SevenNet-0 (machine-learned potential) gives a neutral N vacancy (site 1 of 8) in GeSi2N4 (Pm) (28-atom cell, from the pure elements) an E_f of 3.88 eV.
HSE06@PBE predicts that a (11-20)-oriented rhombohedral LiNbO3 surface (R3c) (film thickness 7.7 Å) has an ionization potential of 8.34 eV.
r2SCAN+D3(BJ) predicts that a neutral missing selenium atom (next to 1 Hf and 2 Zr) in Hf2ZrSe6 (C2/m) (27-atom host supercell, chemical potentials taken from the elemental phases) has an E_f of 3.70 eV.
DFT (LDA) gives a (100)-oriented HfGeO4 surface (Cmmm) (film thickness 12.9 Å) an ionization potential of 8.19 eV.
HSE06@PBE gives the (100) surface of Mg2SnSiN4 (I-4) (11.8 Å film) an ionization potential of 5.86 eV.
SevenNet-l3i5 (machine-learned potential) predicts that Ga5P4As (Cm) has a ΔHf of -0.40 eV atom⁻¹.
DFT-PBE gives Bi substituting for Ge (next to 2 S and 1 Se) in a sheet of Ge2SSe (1 in 16) (remark: doubtful) a work function φ of 3.41 eV.
DFT-PBEsol predicts that a sheet of Si2GeP3 has a mixing energy relative to isostructural GeP and SiP sheets of 3.751 meV/atom.
DFT (LDA) predicts that Sr3CaSe4 (Pm-3m) (remark: doubtful: it includes the strain energy of another functional's geometry) has a formation energy referenced to the Fm-3m phases of SrSe and CaSe of 21.08 meV/atom.
DFT-PBE predicts that a sheet of ZrSeTe (with -2% equibiaxial strain applied in the sheet plane) has an a of 3.802 Å and a thickness between the outermost atoms of 3.448 Å.
optB88-vdW predicts that In substituting for Mo (next to 2 Se and 4 Te) in MoSeTe (Pmma) (1 in 8) (remark: doubtful) has a total magnetization of the cell of 0.164 μB and a largest on-site spin moment of 0.042 μB.
DFT (LDA) predicts that a (110)-oriented Pb3S2Se surface (I4/mmm) (film thickness 12.2 Å) has a computed band gap Eg of 1.02 eV.
In the lab, TiO2 (P42/mnm) shows a volume of 10.39 Å³/atom (diffraction). DFT-PBEsol gives rutile TiO2 (P42/mnm) an average volume per atom of 10.3 Å³ per atom.
DFT-PBEsol gives SnSi11 (P-4m2) an a of 3.906 Å and a unit-cell edge length c of 16.59 Å.
MACE-MPA-0 (machine-learned potential) gives a neutral missing aluminum atom in In2AlSb3 (P3m1) (24-atom host supercell, chemical potentials taken from the elemental phases) an E_f of 1.34 eV.
PBE+D3(BJ) predicts that Zn2BiSbN4 (I-4m2) has an average volume per atom of 12.4 Å³ per atom.